compound & space group & system & theory & remark & result & experimental value \\
\hline
ordered In$_{0.2}$Ga$_{0.8}$As$_{0.6}$Sb$_{0.4}$ (010) surface & Cm & thickness t = 8.4 Å & LDA & doubtful: it includes the strain energy of another functional's geometry & surface energy 0.66 J/m2 & - \\
Cr4S3Se3 & R3 & neutral Cr vacancy (site 3 of 4), 30-atom cell, from the pure elements & PBEsol & doubtful & defect formation enthalpy ΔH$_{f}$ 2.30 eV & - \\
PtNiGeSi (110) surface & P4mm & thickness t = 4.7 Å & PBE & doubtful: it includes the strain energy of another functional's geometry & surface energy 0.62 J/m2 & - \\
ordered Al$_{0.5}$Ga$_{0.5}$N (11$\bar{2}$0) surface & P3m1 & thickness t = 4.8 Å & PBE & - & electron affinity 3.93 eV & - \\
K$_{2}$PdBr$_{4}$ & P4/mmm & - & PBE0@PBE & - & computed occupied-unoccupied gap 3.317 eV & - \\
Si2CGe & Pmc21 & - & LDA & - & average DOS within approximately ±0.4 eV of the Fermi level 0.099 states/eV per atom & - \\
tetragonal SrHfO$_{3}$ & - & - & PBEsol & - & volume 13.4 A^3/atom & - \\
GaAlO$_{3}$ (11$\bar{2}$0) surface & R$\bar{3}$ & thickness t = 9.8 Å & HSE06@PBE & - & computed E$_{g}$ (direct) 4.066 eV & GaAlO3 (alloy, R-3c): band gap = 6.45 eV (film, XPS energy-loss onset) \\
Hf$_{4}$N$_{3}$ & R3m & - & r2SCAN & - & average DOS within approximately ±0.2 eV of the Fermi level 0.584 states/eV per atom & - \\
ordered Sn$_{0.25}$Ge$_{0.75}$S$_{0.5}$Se$_{1.5}$ & - & two-dimensional structure & PBEsol & - & mean distance to the closest neighbouring atom 2.508 Å; thickness d from the bottommost to the topmost atom 3.097 Å; cell parameter a 7.178 Å; lattice parameter b 12.44 Å; mean nearest-neighbour (NN) distance of tin for a coordination number of 6 2.628 Å; mean nearest-neighbour (NN) distance of germanium for a coordination number of 6 2.534 Å & - \\
ordered PbSe$_{0.5}$Te$_{0.5}$ (11$\bar{2}$0) surface & R$\bar{3}$m & thickness t = 4.4 Å & LDA & - & electron affinity 3.75 eV & - \\
InGa$_{5}$P$_{6}$ & Cm & $\mathrm{In_{P}}^{×}$ (site 1 of 4), 36-atom supercell & PBEsol & doubtful & net spin magnetisation per cell 0.303 Bohr magnetons; largest local magnetic moment (spin contribution) 0.019 Bohr magnetons & - \\
Cd2ZnS2Se & P3m1 & (11-20) surface, 8.3 Å film & r2SCAN & - & electron affinity 4.10 eV & - \\
HfSnS4 & Imma & (110) surface, 7.8 Å film & PBE0@PBE & - & ionization energy 7.17 eV & - \\
Ga3Sn & - & (010) film, about 8 Å thick (on the ordered crystal's own axes), with Zn for the outermost Sn & PBE & - & average DOS within approximately ±0.2 eV of the Fermi level 0.423 states/eV per atom & - \\
Ba$_{2}$PbTi$_{3}$O$_{9}$ & P3m1 & - & PBE & doubtful & harmonic mean of the directional hole effective masses 0.970 m₀ & - \\